Nb₂Ir₂SnSi in Pm by r²SCAN => V/N 18.6 Å^3/atom
LaSc₃Ga₄ in Pmma by r²SCAN => V/N 20.7 Å^3/atom
TiNb₅Mn₆ in Immm by r²SCAN => V/N 14.0 Å^3/atom
La₂MgIn₉ in P4/mmm by r²SCAN => V/N 26.1 Å^3/atom
NiPt₂Al₄ in R3̄m by r²SCAN => V/N 14.8 Å^3/atom
Ti₄V₂Ge₃C₃ in C2/c by r²SCAN => V/N 12.7 Å^3/atom
YFe5B2 in Immm by r²SCAN => V/N 11.8 Å^3/atom
SrLa2PuAs4 in P2/m by r2SCAN+rVV10 => V/N 28.6 Å^3/atom
KFeP₂S₇ in C2 by r²SCAN => V/N 24.3 Å^3/atom
Ni₃Sn₂V(PO₄)₆ in R3 by r2SCAN+U => V/N 12.0 Å^3/atom
LaPt₄B in P6/mmm by r²SCAN => V/N 16.7 Å^3/atom
zinc blende ZnPo by r2SCAN+rVV10 => V/N 31.1 Å^3/atom; vs experiment: volume 31.39 Å³/atom (diffraction)
TbFe₆Ge₆ in Cmcm by r²SCAN => V/N 14.3 Å^3/atom; vs experiment: volume 14.19 Å³/atom (diffraction)
K₂Ho₂PaSe₆ in C2/m by r2SCAN+rVV10 => V/N 31.0 Å^3/atom
La₃Cu₂Ge₄ in C2/m by r²SCAN => V/N 22.5 Å^3/atom
GaVMoO6 in P42nm by r2SCAN+U => V/N 10.3 Å^3/atom
CeHfGe₂O₈ in I4̄m2 by r²SCAN => V/N 12.5 Å^3/atom
Sc₃Rh₅Pd₂P₂ in I4/mmm by r²SCAN => V/N 15.6 Å^3/atom
Mn₂InO₅ in Pbam by r2SCAN+U => V/N 10.7 Å^3/atom
Li2HgGeSe4 in I-42m by r2SCAN+rVV10 => V/N 24.2 Å^3/atom
Ca₂FeIr₃Ga₄ in P4̄m2 by r²SCAN => V/N 17.9 Å^3/atom
LaCuGa₄ in Cmcm by r²SCAN => V/N 18.8 Å^3/atom
La₂MgIn₅ in I4/mmm by r²SCAN => V/N 26.9 Å^3/atom
CaNdInBr₆ in P3̄1c by r2SCAN+rVV10 => V/N 36.4 Å^3/atom